First-principles data

According to r²SCAN+D3(BJ), Pd3Au in I4/mmm (-2.25% biaxial strain in the (100) plane) has a density of states within about 0.2 eV of the Fermi level of 1.389 states/eV per atom, a mean Fermi velocity of 2.552 10⁵ m/s, an energy relative to the unstrained cell of 5.195 meV/atom and a mean in-plane stress, positive in tension of -2.774 GPa.
At the r²SCAN+rVV10 level, L12 CrPd$_3$ in Pm$\bar{3}$m, cubic (-1.5% uniaxial strain parallel to [001]) shows a density of states within about 0.4 eV of the Fermi level of 1.090 states/eV per atom, a largest spin moment on one atom of 3.527 μB, an energy relative to the unstrained cell of 1.008 meV/atom and a uniaxial stress, positive in tension of -1.478 GPa.
At the rVV10 level, Pb$_3$CdSSe$_3$ in Imm2, orthorhombic ((001) biaxial strain, ε = +0.5%) (remark: without LO-TO splitting) shows a highest zone-center phonon frequency of 203 cm⁻¹.
At the HSE06 hybrid DFT level, YNi$_3$Al$_2$ in Cmmm, orthorhombic (constrained to the YNi$_3$Ga$_2$ lattice) shows a density of states within about 0.2 eV of the Fermi level of 0.539 states/eV per atom.
According to GGA-PBEsol, V$_9$Ti$_2$Re in Cmmm, orthorhombic ((010) biaxial strain, ε = +1%) has a density of states within about 0.4 eV of the Fermi level of 1.483 states/eV per atom, an energy relative to the unstrained cell of 1.957 meV/atom and a mean in-plane stress, positive in tension of 1.863 GPa.
According to HSE06 hybrid DFT, HfTiBS in P63mc has a formation energy of -1.25 eV per atom.
At the GGA-PBEsol level, ReFeB$_2$ in Amm2, orthorhombic shows a lowest optical phonon at the zone centre (negative if imaginary) of 156.8 cm⁻¹.
At the DFT-LDA level, Cd$_3$SnSe$_4$ in I$\bar{4}$2m, tetragonal shows a lowest optical phonon at the zone centre (negative if imaginary) of 25.74 cm⁻¹.
According to HSE06 hybrid DFT, TaCr$_2$Mn in F$\bar{4}$3m, cubic ((111) biaxial strain, ε = +1.2%) has a lowest optical phonon at the zone centre (negative if imaginary) of 200.4 cm⁻¹.
According to r2SCAN meta-GGA, Y$_2$ScInN$_4$ in Pmm2, orthorhombic has a lattice constant a of 3.356 Å, a lattice constant b of 4.796 Å, a lattice constant c of 6.653 Å, a density of 6.103 g/cm³, a mean distance to the nearest neighbour of 2.332 Å and a shortest distance from Y to its first shell of neighbours of 2.350 Å.
According to DFT-LDA, Si$_2$GeGa in Cm, monoclinic has a volume of 18.5 Å³ per atom.
When MoSe2 (bilayer, P63/mmc) is measured, the highest zone-centre phonon is 354 cm⁻¹ (few layers, 2 layers, 4 K, near-resonant Raman). At the optPBE-vdW level, 3R-MoSe$_2$ (remark: without LO-TO splitting) shows a highest zone-center phonon frequency of 334 cm⁻¹.
At the GGA-PBEsol level, half-Heusler TiCoSb ((001) biaxial strain, ε = +2.4%) shows a density of 7.460 g/cm³, a mean distance to the nearest neighbour of 2.548 Å, a shortest distance from Ti to its first shell of neighbours of 2.548 Å, a longest distance from Ti to its first shell of neighbours of 2.548 Å and a strain normal to the (001) plane of -1.428 %.
In experiments on unstrained BeO (P42/mnm), the volume is 6.97 Å³/atom (diffraction). At the DFT-LDA level, beta-BeO (+4.5% uniaxial strain parallel to [100]) shows a volume of 7.1 Å³ per atom.
According to HSE06 hybrid DFT, Pd10ZnCd in C2/m has a calculated band gap of 0.00 eV.
According to r2SCAN meta-GGA, cubic TiC (+1% uniaxial strain parallel to [110]) has a calculated band gap of 0.00 eV.